DFT results

Compound & Symmetry & System & Theory & Remark & Result & expt. \\
\hline
orthorhombic Ti$_2$GaAl & Pmmm, no. 47 & (001) in-plane biaxial strain of +2%, no out-of-plane cell relaxation & LAK & - & electronic density of states near the Fermi level (within about 0.2 eV) 0.706 states/eV per atom & - \\
Hg2SSe & R-3m & - & GGA-PBEsol & - & electronic density of states near the Fermi level (within about 0.2 eV) 0.463 states/eV per atom; mean Fermi speed 5.481 10⁵ m/s & - \\
tetragonal Mn$_6$AuZnN$_2$ & P4/mmm, no. 123 & - & SCAN & - & electronic density of states near the Fermi level (within about 0.2 eV) 0.503 states/eV per atom; electron spin polarization in an energy window around E$_F$ -12.36 %; max. atomic spin moment m$_s$ 3.371 μB & - \\
hexagonal Co$_4$MgGe & P$\bar{6}$m2, no. 187 & P = 15 GPa & r2SCAN meta-GGA & - & electronic density of states near the Fermi level (within about 0.2 eV) 1.084 states/eV per atom; electron spin polarization in an energy window around E$_F$ -64.01 %; max. atomic spin moment m$_s$ 1.774 μB & - \\
Pt & - & - & GGA-PBE & - & electronic density of states near the Fermi level (within about 0.2 eV) 1.883 states/eV per atom; mean Fermi speed 4.055 10⁵ m/s; isotropic shear modulus μ (Hill approximation) 56.36 GPa; polycrystalline Young's modulus (Hill) 157.3 GPa; elastic stiffness constant C$_{11}$ 310.7 GPa; elastic stiffness constant C$_{12}$ 221.3 GPa & shear modulus 60.8 GPa (293 K), Young's modulus 168 GPa (293 K), C11 348.7 GPa (single crystal, 300 K, inelastic X-ray scattering), C12 245.8 GPa (single crystal, 300 K, inelastic X-ray scattering) \\
orthorhombic IrMnO$_4$ & Cmmm, no. 65 & - & GGA-PBEsol & not the ground state & electronic density of states near the Fermi level (within about 0.2 eV) 0.534 states/eV per atom; electron spin polarization in an energy window around E$_F$ 20.59 %; max. atomic spin moment m$_s$ 2.417 μB & - \\
tetragonal CuSiSb$_2$ & P4/mmm, no. 123 & P = 4 GPa & rSCAN & - & electronic density of states near the Fermi level (within about 0.2 eV) 0.463 states/eV per atom & - \\
cubic Sb & Pm$\bar{3}$m, no. 221 & P = 1 GPa & LAK & - & electronic density of states near the Fermi level (within about 0.2 eV) 0.469 states/eV per atom; mean Fermi speed 16.00 10⁵ m/s & - \\
tetragonal TiIn & P4/mmm, no. 123 & - & WC & - & electronic density of states near the Fermi level (within about 0.2 eV) 0.787 states/eV per atom; mean Fermi speed 3.718 10⁵ m/s & - \\
tetragonal Sr$_2$SnPbO$_6$ & P4/mmm, no. 123 & - & revPBE & doubtful & electronic density of states near the Fermi level (within about 0.2 eV) 0.042 states/eV per atom & - \\
tetragonal Cs$_2$AuInBr$_6$ & P4/mmm, no. 123 & - & optB88-vdW & - & electronic density of states near the Fermi level (within about 0.2 eV) 0.104 states/eV per atom & - \\
monoclinic ZrTiGeSi$_3$ & C2, no. 5 & (001) in-plane biaxial strain of -3%, no out-of-plane cell relaxation & r2SCAN meta-GGA & - & electronic density of states near the Fermi level (within about 0.2 eV) 0.327 states/eV per atom & - \\
cubic Cs$_3$Rb & Fm$\bar{3}$m, no. 225 & (111) biaxial strain, ε = +2% & r2SCAN meta-GGA & - & electronic density of states near the Fermi level (within about 0.2 eV) 0.993 states/eV per atom; mean Fermi speed 4.766 10⁵ m/s & - \\
hexagonal TlNbSi$_2$ & P6$_3$mc, no. 186 & - & GGA-PBEsol & - & electronic density of states near the Fermi level (within about 0.2 eV) 0.599 states/eV per atom & - \\
PbGe & R3m & - & r2SCAN meta-GGA & - & electronic density of states near the Fermi level (within about 0.2 eV) 0.206 states/eV per atom & - \\
hexagonal ReB$_2$ & P6$_3$/mmc, no. 194 & P = 4 GPa & DFT-LDA & - & electronic density of states near the Fermi level (within about 0.2 eV) 0.207 states/eV per atom & - \\